crystal, symmetry, system, theory, remark, calculated VBM–CBM gap [eV], expt.
Hf2NiGe2, C2/m, -, HSE06, -, 0.0, -
Rb2MnHgCl6(100), Fm-3m, 14.4 Å thick film, PBEsol+DMFT, not the ground state, 1.8, -
BaZrN2(100), P4/nmm, 6.2 Å thick film, PBEsol, -, 1.2, "bulk BaZrN2 (P4/nmm): band gap 1.97 eV (polycrystal, optical absorption edge)"
Mo2SeTe3, P2/m, "two-dimensional (2D) nanosheet, thickness of 2 layers", MS-PBEl, -, 1.1, -
Ca3PdZn8(100), C2/m, 13.1 Å thick film, HSE06, -, 0.0, -
InAlBi2(110), I-42d, 9.3 Å thick film, r²SCAN, -, 0.7, -
Co3Si(100), Cmcm, 9.3 Å thick film, HSE06, -, 0.0, "bulk Co3Si (phase not stated): band gap 0 eV (metallic, no gap)"
Sr2InAs2(100), Cmc21, 6.5 Å thick film, optB88-vdW, -, 0.0, -